hybrid DFT (HSE06) gives a nanosheet of Sn3S2Se4 an ionization potential of 6.57 eV. rev-vdW-DF2 gives a nanosheet of cobaltic chloride (No. 148) (3 layers) an ionization potential of 6.70 eV. hybrid DFT (HSE06) gives the (010) surface of Ga5PAs3Sb (No. 44) (6.1 Å film) an ionization potential of 5.09 eV. DFT (r2SCAN) predicts that the (11-20) surface of BiKSSe (No. 160) (6.2 Å film) has an ionization potential of 4.67 eV. DFT-PBEsol predicts that the (100) surface of GaAuMg2Se4 (No. 121) (14.8 Å film) has an ionization potential of 6.02 eV. r2SCAN+rVV10 predicts that the (010) surface of dicobalt diphosphate (No. 14) (14.5 Å film) (remark: not the ground state) has an ionization potential of 6.17 eV. DFT (LDA) predicts that the (010) surface of HfMg2O4 (No. 12) (8.2 Å film) has an ionization potential of 4.71 eV. r2SCAN+D3(BJ) predicts that a nanosheet of TiCu2Te3 (No. 11) (1 layer) has an ionization potential of 4.50 eV. DFT-PBEsol gives the (001) surface of Mn2CuAs2O8 (P-1) (6.2 Å film) an ionization potential of 5.85 eV. HSEsol predicts that the (11-20) surface of cadmium(II) sulfide (No. 160) (8.2 Å film) has an ionization potential of 6.68 eV. Measurements on CdS (P63mc) find an ionisation energy of 7.26 eV (photoemission). HSE06+D3 predicts that a nanosheet of AsSBr (No. 11) (2 layers) has an ionization potential of 6.69 eV. DFT (r2SCAN) gives the (010) surface of beta-NaFeO2-type cadmium germanium nitride (3.4 Å film) an ionization potential of 5.75 eV. HISS predicts that the (110) surface of Cd4MgO5 (No. 139) (9.3 Å film) (remark: doubtful: this k-mesh is coarse for a metal) has an ionization potential of 5.62 eV. HSEsol gives the (100) surface of AlAgMg2Se4 (No. 121) (11.9 Å film) an ionization potential of 6.53 eV. DFT (r2SCAN) predicts that the (010) surface of HgAgSI (No. 19) (11.3 Å film) has an ionization potential of 6.10 eV. HISS predicts that the (010) surface of rubidium trichlorostannate (No. 38) (19.0 Å film) (remark: doubtful: the cells may differ in a second way, such as a distortion that only some of them made, so their differences needn't come from the stated change) has an ionization potential of 5.58 eV. PBEsol+D3 predicts that the (11-20) surface of In4NP3 (P3m1) (10.0 Å film) has an ionization potential of 5.14 eV. HLE17 gives a nanosheet of ZrSHBr (remark: doubtful) an ionization potential of 8.39 eV. DFT-PBEsol predicts that a (10-10) slab of CrLiRb2I6 (about 14 Å thick (on the ordered crystal's own axes), with Cl for the outermost I) has an ionization potential of 5.16 eV. DFT-PBEsol predicts that the (110) surface of Cd3HgS4 (Pmn21) (10.8 Å film) has an ionization potential of 5.88 eV. DFT-PBEsol gives the (100) surface of Zn3Hg2S4Se (No. 119) (7.9 Å film) an ionization potential of 5.62 eV. PBEsol+D3(BJ) predicts that the (110) surface of Ga3PAs2 (Cmc21) (11.6 Å film) has an ionization potential of 5.11 eV. DFT (r2SCAN) gives the (10-11) surface of Na2ThP2 (P-3m1) (10.1 Å film) an ionization potential of 3.60 eV. hybrid DFT (HSE06) gives niobium incorporated on the tellurium sublattice (Nb(Te)) in a sheet of ZrTeS4 (1 in 6) (remark: doubtful) an ionization potential of 6.03 eV.